We ran PBE on CaO2SSn [P4/mmm] and found that its elastic stiffness c44 is 33.79 GPa, its νH is 0.258, its longitudinal sound velocity vl (polycrystalline) is 6.280 km s⁻¹, its polycrystalline transverse sound velocity is 3.587 km s⁻¹ and its ΘD (elastic) is 461.1 K.
We ran r²SCAN on rock-salt GeSe [Fm-3m] and found that its volume is 22.1 A^3/atom. As measured, GeSe (Pnma) has a volume of 22.91 Å³/atom (diffraction).
When Gd2Si2O7 [C2/m] is calculated with PBE+U, the magnetic moment per atom is 1.27 μ_B/atom.
When Cu3PS2Se2 [C2] (+6.75% shear strain between [100] and [010]) is calculated with PBEsol, the average nearest-neighbour interatomic distance is 2.203 Å, the shortest Se–neighbor distance in the first coordination shell is 2.269 Å and the maximum distance from Se to its first-shell neighbors is 2.441 Å.
When Co5NbTa2Ti2 [P4/mmm] is calculated with vdW-DF, the near-Fermi-level density of states (DOS, window half-width ≈ 0.2 eV) is 1.292 states/eV per atom.
We ran PBE on ordered Ge0.5Si0.5O2 [P2_1] (biaxially strained by -1.2% in the (100) plane) and found that its calculated Eg is 3.87 eV.
We ran PBE+D3 on rhombohedral SbI3 [R-3] (+1% biaxial strain in the (0001) plane) and found that its E_strained − E_unstrained is 0.874 meV/atom and its avg. in-plane stress (+ = tension) is 0.336 GPa.
When CrO10Sr4Ti2 [I4/mmm] is calculated with PBE+U, the a is 3.933 Å and the unit cell dimension c is 28.15 Å.
When BaCaO6Zr2 [Amm2] is calculated with PBEsol, the mass density is 5.270 g/cm3, the average nearest-neighbour interatomic distance is 2.149 Å, the a is 8.265 Å, the b-axis length is 5.840 Å, the unit cell dimension c is 5.951 Å and the closest interatomic contact involving zirconium is 2.032 Å.
We ran BLYP on CoNiAl2 [Pmn21] and found that its enthalpy of formation is -0.37 eV/atom.
We ran PBE on AsTa [P6_3/mmc] and found that its near-Fermi-level density of states (DOS, window half-width ≈ 0.2 eV) is 0.311 states/eV per atom and its relative energy E_rel (reference: I41md structure) is 81.78 meV/atom.
We ran PBEsol on ordered Sn0.5Ge0.5Se [R-3m] ([11-20] axis strained by +3.6%, remaining dimensions unchanged) and found that its lowest optical phonon frequency at Γ (imaginary shown as negative) is -80.00 cm⁻¹.
We ran r²SCAN+rVV10 on Al6N3PAs2 [Cm] (-3% uniaxial strain along [001]) and found that its calculated direct gap Eg,dir is 0.648 eV.
We ran SevenNet-l3i5 (machine-learned potential) on AuBr2ClCs [Cm] (at p = 1.5 GPa) (remark: doubtful) and found that its volume is 32.1 A^3/atom.
When Sr2SbNbO6 [P4/mmm] is calculated with SevenNet-l3i5 (machine-learned potential), the enthalpy of formation is -2.32 eV/atom.
When ScInN2 [R-3m] is calculated with PET-MAD-S 1.6+D3(BJ) (machine-learned potential), the volume is 11.8 A^3/atom.
We ran r²SCAN+rVV10 on ScB3N4 [P-6m2] (on the lattice of AlB3N4) and found that its near-Fermi-level density of states (DOS, window half-width ≈ 0.2 eV) is 0.152 states/eV per atom.
When GaSe [C2/m] is calculated with rev-vdW-DF2, the calculated direct gap Eg,dir is 1.263 eV. Experimentally, GaSe (phase not stated) has a smallest direct gap of 2.0 eV (single crystal, 298 K, E0 reflection peak at zone centre, same for both polarizations).
When Al3C5Nb3 [P6_3/mmc] (in the unit cell of Hf3Al3C5) is calculated with PBE, the calculated Eg is 0.00 eV.
When MgO6SnZn4 [P3m1] is calculated with HSE06@PBE, the calculated direct gap Eg,dir is 1.324 eV.
When NiPdPt2Si4 [Pm] is calculated with r²SCAN+rVV10, the near-Fermi-level density of states (DOS, window half-width ≈ 0.2 eV) is 0.260 states/eV per atom.
We ran CHGNet 0.3.0 (machine-learned potential) on hexagonal NiS (shear strain of +2.4% between the [11-20] and [1-100] directions) and found that its E_strained − E_unstrained is -0.738 meV/atom and its shear stress τ is -0.467 GPa.
When zinc-blende InP [F-43m] (-0.5% biaxial strain in the (001) plane) is calculated with PBE+D3, the E_strained − E_unstrained is 0.331 meV/atom and the avg. in-plane stress (+ = tension) is -0.418 GPa.
When BaLaO6RuSr [R3] (biaxially strained by -1.5% in the (0001) plane) is calculated with HSE06@PBE, the maximum site-projected spin moment is 2.007 Bohr magnetons.
We ran LDA+U on rutile O2Sn [P4_2/mnm] and found that its calculated direct gap Eg,dir is 0.595 eV. When it is measured, the band gap is 3.6 eV (300 K, optical).
We ran PBEsol on Cd2HgMgTe4 [Pm] (shear strain of +1.12% between the [010] and [100] directions) and found that its calculated direct gap Eg,dir is 0.772 eV.
When S [P3_121] is calculated with PET-MAD-S 1.6+D3(BJ) (machine-learned potential), the lowest optical phonon frequency at Γ (imaginary shown as negative) is 118.8 cm⁻¹.
When Br2ClTl3 [P-6m2] is calculated with PBEsol, the calculated Eg is 2.01 eV.
We ran r²SCAN on O2Ti [P6_422] and found that its enthalpy of formation is -3.19 eV/atom. Experiment gives O2Ti (rutile, P42/mnm) a formation enthalpy of -945 kJ/mol (298 K).
We ran rev-vdW-DF2 on ordered Si0.5Ge0.125Sn0.375 [Cmm2] (remark: doubtful: it includes the strain energy of another functional's geometry) and found that its enthalpy of formation is 0.15 eV/atom.
We ran PBEsol on La2MoFePb2 [P-4m2] and found that its magnetic moment per atom is 0.29 μ_B/atom.
When Be2CoMn [Fm-3m] is calculated with PBEsol, the magnetic moment per atom is 0.75 μ_B/atom.